Simulation summary

| Crystal | Symmetry | Case | Theory | Volume per atom [Å³/atom] | measured |
|---|---|---|---|---|---|
| ZrCoAl2 | Cmcm | - | r2SCAN | 16 | - |
| Ca3Mn2Ni7 | R3m | - | r2SCAN | 15 | - |
| NO2 | P-3m1 | - | r²SCAN+rVV10 | 13 | NO2 (P21/c): volume = 13.54 Å³/atom (228 K, diffraction) |
| Mn2OCl2 | Fddd | - | r²SCAN+U+rVV10 | 18 | - |
| CrCoNiGa | F-43m | - | PBE | 12 | - |
| CuAuO2 | P2_1/c | - | r2SCAN | 12 | - |
| Sr3VN3 | P63/m | - | PBEsol | 19 | - |
| Na2W4O13 | I4/mmm | - | r²SCAN+U | 12 | - |
| Cs2NiI4 | Cmcm | - | r²SCAN+rVV10 | 42 | - |
| U3P3S | R3c | - | PBE | 20 | - |
| NaSrFe2O6 | Fm-3m | - | r2SCAN | 11 | - |
| ZrSeS2 | P2_1/m | - | r²SCAN+rVV10 | 22 | - |
| Tl2HgSe4 | Cmc2_1 | - | r2SCAN | 30 | - |
| Eu3SbN | Pm-3m | - | r2SCAN | 25 | - |
| Ti4N | C2/m | - | r2SCAN | 14 | - |
| CrB2 | P6_3/mmc | - | r2SCAN | 8 | CrB2 (P6/mmm): volume = 7.82 Å³/atom (diffraction) |
| UCI | C2/m | no spin | r²SCAN+rVV10 | 23 | - |
| La3AgSnS7 | P6_3 | - | HSE06 | 24 | - |
| Rb3CuSnO5 | P2_1/m | - | r²SCAN+rVV10 | 19 | - |
| NaMnO4 | Cmcm | - | PBE | 17 | - |
| Cs2Pt2B | I4/mmm | - | r2SCAN | 38 | - |
| MgRh2H5 | P4/mmm | - | r2SCAN | 9 | - |
| K2AgCuF6 | P2_1/c | - | r2SCAN | 15 | - |
| CuNiF6 | R-3 | - | r²SCAN+U | 11 | - |
| double perovskite Ba2YSbO6 | - | - | HSE06 | 15 | - |
| CsTiBr4 | Cmcm | - | r²SCAN+rVV10 | 34 | - |
| Rb2PaTaO6 | Fm-3m | - | r²SCAN+U | 15 | - |
| ScCr2Te4 | C2/m | - | PBE | 27 | - |
| LiCu3S2 | P1 | - | r2SCAN | 18 | - |
| NaRhS2 | P-3m1 | - | r²SCAN+rVV10 | 17 | - |
| Rb2LiGdBr6 | Fm-3m | - | PBE | 35 | - |
| (SCl2F)(BF4) | Cm | - | r²SCAN+D4 | 17 | - |